{"compound": "Lu2HfO4S", "space_group": "Cmc21", "method": "DFT (r2SCAN)", "calculated E_g (direct) [eV]": 4.00}
{"compound": "LaFeCoB2", "space_group": "I-4m2", "method": "DFT (r2SCAN)", "G-modulus [GPa]": 77, "elastic modulus [GPa]": 195}
{"compound": "CsAs3F10", "space_group": "P21/m", "method": "DFT (r2SCAN)", "ΔE_f [eV atom⁻¹]": -2.38}
{"compound": "ZnCr2O2Cl4", "space_group": "P21/c", "method": "r2SCAN+rVV10", "atomic volume [Å^3/atom]": 18.3}
{"compound": "Tl2HgTe4", "space_group": "Fddd", "method": "r2SCAN+rVV10", "atomic volume [Å^3/atom]": 34.6}
{"compound": "CeLuPaO6", "space_group": "P-3m1", "method": "r2SCAN+U", "net magnetic moment μ [μ_B/atom]": 0.00}
{"compound": "Li3NiF5", "space_group": "Cm", "method": "r2SCAN+U", "net magnetic moment μ [μ_B/atom]": 0.00}
{"compound": "Cs2V2HCl5", "space_group": "Amm2", "method": "r2SCAN+U+rVV10", "atomic volume [Å^3/atom]": 25.7}
{"compound": "YMn2PdO6", "space_group": "Cmmm", "method": "DFT (r2SCAN)", "ΔE_f [eV atom⁻¹]": -2.18}
{"compound": "Ca2Mn5Al3", "space_group": "I4/mmm", "method": "DFT (r2SCAN)", "ρ_calc [g/cm³]": 3.63, "cohesive energy per atom [eV atom⁻¹]": 3.28, "DOS(E_F) [per eV per atom]": 0.43}
{"compound": "Ra2GdWO6", "space_group": "Cmc21", "method": "r2SCAN+U", "calculated E_g (direct) [eV]": 1.35}
{"compound": "NaBaBi", "space_group": "F-43m", "method": "hybrid DFT (HSE06)", "calculated E_g [eV]": 1.27}
{"compound": "LuVGe", "space_group": "I4/mmm", "method": "DFT (r2SCAN)", "maximum magnetic moment on an individual atom [μ_B]": 0.13, "magnetisation μ_0M [T]": 0.10, "absolute spin polarisation at the Fermi level [%]": 1}
{"compound": "MnVO4·H2O", "space_group": "C2/c", "method": "DFT (r2SCAN)", "calculated E_g (direct) [eV]": 1.33}
{"compound": "CsAuO2", "space_group": "Pmmm", "method": "DFT (r2SCAN)", "ΔE_f [eV atom⁻¹]": -0.81}
{"compound": "ordered Cs0.5Na0.5GaH4", "space_group": "R-3", "method": "hybrid DFT (HSE06)", "calculated E_g [eV]": 6.23}
{"compound": "KFeO2", "space_group": "Fd-3m", "measured": "KFeO2 (Pbca): volume 15.55 Å³/atom (diffraction)", "method": "r2SCAN+U", "atomic volume [Å^3/atom]": 18.9}
{"compound": "RbNaTiO3", "space_group": "Cmcm", "method": "DFT (r2SCAN)", "atomic volume [Å^3/atom]": 14.9}
{"compound": "RbAgFeF6", "space_group": "Pmmm", "method": "hybrid DFT (HSE06)", "E_g (HSE06) [eV]": 1.50}
{"compound": "YMn4Sn2", "space_group": "P42/mnm", "method": "DFT (r2SCAN)", "atomic volume [Å^3/atom]": 20.0}
{"compound": "PbC6ClF", "space_group": "P1", "method": "r2SCAN+rVV10", "ρ_calc [g/cm³]": 4.40, "signed distance to the hull of all other phases (positive above) [meV per atom]": 79, "cohesive energy per atom [eV atom⁻¹]": 6.35, "DOS(E_F) [per eV per atom]": 0.00}
{"compound": "ScBeSi", "space_group": "P-6m2", "method": "DFT (r2SCAN)", "G-modulus [GPa]": 93, "elastic modulus [GPa]": 215}
{"compound": "Rb2TcOF4", "space_group": "P4/mmm", "method": "DFT (r2SCAN)", "ΔE_f [eV atom⁻¹]": -2.66}
{"compound": "BiAuS2", "space_group": "C2/m", "method": "rev-vdW-DF2", "ΔE_f [eV atom⁻¹]": -0.20}